Computed values

SnSi4Ge5 (No. 82) by GFN1-xTB (tight binding) -> V/N 24 Å³/atom
TiO2 (No. 181), (0001) biaxial strain, ε = -2% by SevenNet-0 (machine-learned potential) -> V/N 20 Å³/atom; vs expt.: unstrained TiO2 (P42/mnm): volume 10.39 Å³/atom (300 K, diffraction)